Simulation summary

KNaSr2Cl6 in R3
functional: HSE06 hybrid DFT
volume: 31.6 Å³/atom

indium(I) iodide in Fm-3m
functional: PET-MAD-S 1.6 (machine-learned potential)
volume: 41.9 Å³/atom
experiment: InI (Cmcm): volume 37.20 Å³/atom (diffraction)

sodium tetrathiotantalate in I-42m
functional: SCAN+rVV10
calculated band gap: 3.11 eV

ThSnTe3 in P21/m
functional: DFT (PBEsol)
hole mass (harmonic mean over directions): 0.198 m_e
shear modulus (Hill average): 24.01 GPa
Young's modulus (Hill average): 59.67 GPa
Poisson's ratio (Hill average): 0.243
longitudinal speed of sound in a polycrystal: 3.074 km/s

NaLi2MoO4 in I-42m
functional: DFT (PBEsol)
largest spin moment on one atom: 0.697 μB

Rh4Pd5 in I4/mmm
functional: DFT (PBEsol)
volume: 14.1 Å³/atom

PbMoF6 in Fm-3m
functional: r2SCAN meta-GGA
formation energy: -2.62 eV/atom

orthorhombic potassium aluminate
functional: DFT (PBEsol)
remark: without LO-TO splitting
highest zone-center phonon frequency: 898 cm-1

arsenic monosulfide in C2/c
functional: r2SCAN+rVV10
remark: doubtful: it includes the strain energy of another functional's geometry
formation energy: -0.20 eV/atom
experiment: formation enthalpy -31 kJ/mol (β, 298.15 K)

RbGdTe2 in R-3m
functional: PET-OMat-S (machine-learned potential)
shear modulus (Hill average): 15.27 GPa
Young's modulus (Hill average): 38.29 GPa
elastic constant C11: 48.50 GPa
elastic constant C12: 13.77 GPa
elastic constant C13: 16.22 GPa
elastic constant C33: 43.81 GPa

CsCdP3O6 in R3
functional: HSE06@PBE
calculated smallest direct gap: 4.634 eV

MnFe2Ni8 in C2/m, +1.2% uniaxial strain along [100]
functional: r2SCAN meta-GGA
net magnetic moment: 1.33 μB/atom

Sc2Sb4O8BrCl in I4/mmm
functional: HSE06 hybrid DFT
mean electron effective mass: 0.27 m_e

Au2Nb2SeS5 in Cm
functional: r2SCAN meta-GGA
mean distance from the Au site to its 2 nearest neighbours: 2.369 Å

AsP3 in R3m
functional: r2SCAN+D3(BJ)
lattice constant a: 3.432 Å
lattice constant c: 23.09 Å
density: 3.550 g/cm³
mean distance to the nearest neighbour: 2.317 Å
shortest distance from P to its first shell of neighbours: 2.281 Å
longest distance from P to its first shell of neighbours: 2.353 Å

FeTi2Si2 in C2/m
functional: DFT (PBEsol)
density of states within about 0.2 eV of the Fermi level: 0.559 states/eV per atom

C10H8BrN3O2 in P21/m, -1% biaxial strain in the (001) plane
functional: r2SCAN meta-GGA
remark: doubtful: the k-points may have missed a band edge, or a crossing of bands
hole mass (harmonic mean over directions): 4.709 m_e

Al6N5As in R3
functional: r2SCAN meta-GGA
formation energy: -1.27 eV/atom

ramsdellite titania, +2.4% uniaxial strain along [001]
functional: HSE06 hybrid DFT
volume: 11.5 Å³/atom
experiment: unstrained TiO2 (Pnma): volume 11.43 Å³/atom (diffraction)

Pt5AlGe in P4/mmm
functional: r2SCAN meta-GGA
density of states within about 0.2 eV of the Fermi level: 0.433 states/eV per atom
shear modulus (Hill average): 85.54 GPa
Young's modulus (Hill average): 227.4 GPa
elastic constant C11: 309.8 GPa
elastic constant C12: 197.4 GPa
elastic constant C13: 170.3 GPa

Pb2HgSSe2 in Cmc21
functional: SCAN0
calculated smallest direct gap: 2.768 eV

3R-NbS2 in R3m, +1% uniaxial strain along [11-20]
functional: PBEsol+DMFT
largest lasting moment of a d shell in the paramagnet: 0.247 μB
largest instantaneous moment of a d shell: 1.691 μB
mass enhancement of the quasiparticles: 1.184

calcium acetylide in P-1, started as P-1 (form 1)
functional: PBEsol+D3
remark: doubtful: it includes the strain energy of another functional's geometry
formation energy: 0.08 eV/atom
experiment: CaC2 (I4/mmm): formation enthalpy -62.7 kJ/mol (298 K)

CdSn2O3 in P4mm
functional: DFT-LDA
remark: doubtful: it includes the strain energy of another functional's geometry
formation energy: -1.26 eV/atom